When Ti6GaPb (space group P-6m2) is calculated with DFT-PBE, the volume is 18 Å^3/atom.
We ran DFT-r2SCAN on LaRh$_6$Si$_4$ (space group No. 187) and found that its volume is 15 Å^3/atom.
We ran DFT-r2SCAN on ZnMn$_2$(BO$_3$)$_2$ (space group No. 18) and found that its volume is 10 Å^3/atom.
When PrAcN2 (space group Pna21) is calculated with DFT-r2SCAN, the volume is 23 Å^3/atom.
We ran DFT-r2SCAN on AgInI4 (space group I-4) and found that its volume is 43 Å^3/atom.
We ran DFT-r2SCAN on Na$_2$RaSiO$_4$ (space group No. 4) and found that its volume is 15 Å^3/atom.
We ran r²SCAN+rVV10 on TlBiCdSe$_3$ (space group No. 160) and found that its volume is 29 Å^3/atom.
We ran DFT-r2SCAN on Pb$_3$WO$_6$ (space group No. 146) and found that its volume is 16 Å^3/atom.
We ran DFT-PBE on YCrO3 (space group Pnma) and found that its volume is 11 Å^3/atom.
We ran DFT-r2SCAN on Ra2PbO4 (space group Pbam) and found that its volume is 19 Å^3/atom.
When CaY$_2$H$_6$ (space group No. 71) is calculated with DFT-PBE, the volume is 12 Å^3/atom.
In experiments on GaBO3 (R-3c), the volume is 8.53 Å³/atom (100 K, diffraction). We ran DFT-r2SCAN on calcite-type GaBO$_3$ and found that its volume is 9 Å^3/atom.